Q: What does PBEsol give for Na8Se3O in Pm-3m, #221?
A: The theoretical electronic band gap is 1.6 eV.

Q: What does r2SCAN+SOC give for Ga2NP in R3m, #160?
A: The formation energy is -0.3 eV/atom.

Task: estimate the BEEF-vdW result for YScS2 in Cm, #8.
Answer: average volume per atom 20 Å³/atom

Task: estimate the r2SCAN result for Bi5SbO8S in P1, #1.
Answer: B_0 23 GPa

Q: What does LDA give for cadmium(II) telluride in Cmc2_1, #36?
A: The average volume per atom is 33 Å³/atom.
In the lab, CdTe (F-43m) shows a volume of 34.01 Å³/atom (diffraction).

Q: What does PBEsol give for Ca2CuSi in Fm-3m, #225?
A: The average volume per atom is 22 Å³/atom.

Q: What does r2SCAN give for RbKTe in P4/nmm?
A: The theoretical minimum vertical band gap is 2.340 eV.

Task: estimate the r2SCAN+rVV10 result for GST-124 in R3m, #160 (under uniaxial strain of +3% in the [11-20] direction).
Answer: average volume per atom 32 Å³/atom

Q: What does PBEsol+D3 give for BaSrSeTe in R3m, #160?
A: The reciprocal of the direction-averaged inverse hole effective mass is 0.394 m₀.

Task: estimate the LDA result for silver aluminium oxide in I-42d, #122.
Answer: frequency of the lowest Γ-point optical mode (negative values denote imaginary frequencies) 51.43 cm^-1

Q: What does SevenNet-0 (machine-learned potential) give for AlB2-type yttrium disilicide (under uniaxial strain of +2.4% in the [1-100] direction)?
A: The E(ε) − E(0) is -0.509 meV per atom and the σ_uniaxial (tensile > 0) is -0.263 GPa.

Task: estimate the PBEsol+DMFT result for Hf2CrMn3 in R-3m, #166 (under uniaxial strain of -1.5% in the [1-100] direction).
Answer: largest long-lived d-shell local moment in the paramagnetic state 1.110 μB, largest instantaneous d-electron local moment 2.374 μB and quasiparticle mass renormalisation 2.123

Q: What does HSE06 give for Li2BaSbP in I4mm, #107?
A: The theoretical minimum vertical band gap is 0.889 eV.

Task: estimate the r2SCAN result for Ba2CrSbO6 in Fm-3m, #225 (remark: without LO-TO splitting).
Answer: top zone-centre optical mode 743 cm^-1

Q: What does PET-MAD-S 1.6 (machine-learned potential) give for HfRu2P2 in I4/mmm, #139?
A: The average volume per atom is 14 Å³/atom.

Q: What does r2SCAN give for Li3MoO3F3 in R3, #146 ((0001) plane strained biaxially by +2%)?
A: The average volume per atom is 10 Å³/atom.

Q: What does HSE12s give for RbTlCuAuI4 in C2, #5?
A: The theoretical minimum vertical band gap is 3.821 eV.

Q: What does r2SCAN give for Ba2ZnSeO6 in Fm-3m, #225?
A: The formation energy is -1.9 eV/atom.

Q: What does r2SCAN give for BaSrIr4Ge4 in Cmmm (on the lattice of SrCaIr4Ge4)?
A: The electronic density of states near the Fermi level (within about 0.2 eV) is 0.257 states/eV per atom.

Q: What does LAK give for IrZnGa in P-62m?
A: The electronic density of states near the Fermi level (within about 0.2 eV) is 0.359 states/eV per atom.

Task: estimate the optPBE-vdW result for ZrTi2Ru in P4mm, #99 (remark: without LO-TO splitting).
Answer: top zone-centre optical mode 265 cm^-1

Q: What does SG4 give for Li2ZnAsS4 in I-42m, #121 (remark: doubtful: the average over energy may be far from the value at the Fermi level itself, and can even change the other way)?
A: The electronic density of states near the Fermi level (within about 0.2 eV) is 0.375 states/eV per atom.

Q: What does MACE-MPA-0 (machine-learned potential) give for α-V2O5 in Pmmn (+1.5% uniaxial strain along [010]) (remark: doubtful: it relaxed to a cell whose proportions differ from the given one's by over 8%)?
A: The frequency of the lowest Γ-point optical mode (negative values denote imaginary frequencies) is 61.27 cm^-1.

Task: estimate the PET-MAD-S 1.6 (machine-learned potential) result for Ba4Ra2As3I3 in P-1, #2.
Answer: average volume per atom 43 Å³/atom

Q: What does SG4 give for Cu2ZnAsS4 in I-42m, #121?
A: The electronic density of states near the Fermi level (within about 0.2 eV) is 0.383 states/eV per atom.

Q: What does HSE06 give for InAl2N3 in Imm2, #44 ((010) plane strained biaxially by -0.5%)?
A: The theoretical minimum vertical band gap is 3.017 eV.

Q: What does PBEsol give for silver bismuthate in C2/m, #12?
A: The B_0 is 81 GPa.

Q: What does HSE06 give for tungsten triselenide in Imma, #74?
A: The average volume per atom is 23 Å³/atom.

Q: What does HSE06 give for CsPbInCl6 in P312, #149 (under uniaxial strain of -0.8% in the [11-20] direction)?
A: The ρ is 3.263 g cm⁻³, the average nearest-neighbor distance is 2.689 Å, the shortest Pb–X distance (X in the first shell) is 2.898 Å, the longest Pb–neighbour distance in the first coordination sphere is 2.912 Å and the average strain perpendicular to the loading direction is 0.347 %.

Q: What does PET-OMAD-S (machine-learned potential) give for PtPd2 in I4/mmm, #139?
A: The average volume per atom is 15 Å³/atom.

Q: What does GAM give for Ba2SrMg2P4 in C2/m?
A: The average volume per atom is 27 Å³/atom.

Task: estimate the PET-OMat-S (machine-learned potential) result for KAlSbH in R3m, #160.
Answer: G_VRH 12.38 GPa, polycrystalline Young's modulus (Hill) 31.76 GPa, C11 58.67 GPa, C12 21.49 GPa, C13 7.68 GPa and C33 37.59 GPa